Calculated properties

* KBaMo6Se6 in P-6: optPBE-vdW formation energy per atom -0.8 eV per atom
* Y2Mo2O7 in Fd-3m, +2% biaxial strain in the (001) plane, other dimensions held: DFT-HSE06 computed bandgap energy 0.0 eV
* ScSeCl7 in P1, #1, lattice fixed to that of AlSeCl7: rev-vdW-DF2 (remark: doubtful) CBM effective mass 2.92 m0
* TaGeW2Si2 in Amm2, #38: DFT-r2SCAN density ρ 12.48 g cm⁻³, mean nearest-neighbour distance 2.575 Å, unit-cell edge length a 3.352 Å, b-axis length 4.289 Å, lattice constant c 12.54 Å, average nearest-neighbor distance at the 10-coordinate Ta site 2.729 Å
* TcCuF6 in R-3, #148, -0.75% (0001) biaxial strain: DFT-r2SCAN out-of-plane strain normal to (0001) 0.606 %
* Al2In4N3As3 in Amm2, #38: HSE06+D3(BJ) computed bandgap energy 0.0 eV
* MoCu in Pnma, #62: HISS DOS within ~0.4 eV of EF 0.448 states/eV per atom
* MgPb3Se3Te in Pmm2: DFT-r2SCAN formation energy per atom -0.8 eV per atom
* MgCdSn2O4 in Pmm2, #25: sX-LDA computed bandgap energy 0.5 eV
* CsVF6 in F-43m: WC computed bandgap energy 3.4 eV
* C2H18CdN2O12S2 in P-1, #2, under an applied pressure of 0.5 GPa: HSE06+D3(BJ) computed smallest direct gap 6.650 eV
* Ag2Sn3SiAs6 in P1, #1: SCAN+rVV10 (remark: doubtful: it includes the strain energy of another functional's geometry) formation energy per atom 0.0 eV per atom
* Ir3Sn4 in C2/m, #12, -1.2% strain applied along the [100] axis: DFT (LDA) DOS within ~0.2 eV of EF 0.553 states/eV per atom
* CsYCdCl6 in P312, #149: DFT-r2SCAN formation energy per atom -2.2 eV per atom
* Mo4GaGeC2 in P-6m2, #187, -3% strain applied along the [0001] axis: DFT-r2SCAN atomic volume 13 Å³/atom
* Cd3HgZn4S8 in R3m, #160: Stillinger-Weber (force field) GH 35.21 GPa, Hill-averaged Young's modulus 92.20 GPa, single-crystal elastic constant C11 136.7 GPa, single-crystal elastic constant C12 55.14 GPa, single-crystal elastic constant C13 52.29 GPa, single-crystal elastic constant C33 132.3 GPa
* nitrogen in C222_1, #20, under an applied pressure of 2 GPa: HSE06+D3 absorption edge at α = 10 μm⁻¹ 9.940 eV, R at 589 nm 3.108 %, n(589 nm) 1.428, extinction coefficient κ (λ = 589 nm) 0.000, n(193 nm) 1.522, extinction coefficient κ (λ = 193 nm) 0.000 [measured: N2 (solid) at ambient pressure: refractive index 1.22 (4 K)]
* lead tetragermanate in C2, #5: LAK (remark: doubtful) directionally averaged hole effective mass (harmonic mean) 3.018 m0
* SiO2 in P6222, +2.4% uniaxial strain along [0001]: DFT-HSE06 computed smallest direct gap 7.569 eV, strain energy Es 2.704 meV/atom, uniaxial stress (+ tensile, − compressive) 2.722 GPa [measured: unstrained SiO2 (P42/mnm): optical gap 8.75 eV (single crystal, 290 K, optical absorption threshold)]
* HfZrGa2 in C2, #5: DFT-PBEsol DOS within ~0.4 eV of EF 0.598 states/eV per atom, E − E(I-4m2 ordering) 0.172 meV/atom
* HfGeW2Si2 in Amm2, #38: optB88-vdW computed bandgap energy 0.0 eV
* La2BiAlO6 in I4/m: MACE-MPA-0+D3(BJ) (machine-learned potential) formation energy per atom -2.9 eV per atom
* Li2SnI4 in P1, #1, 38% unlike-species pairs, P1 ordering: PET-OMAD-S+D3(BJ) (machine-learned potential) formation energy per atom -1.2 eV per atom
* carbon diselenide in Cmce, #64: r2SCAN+rVV10 atomic volume 28 Å³/atom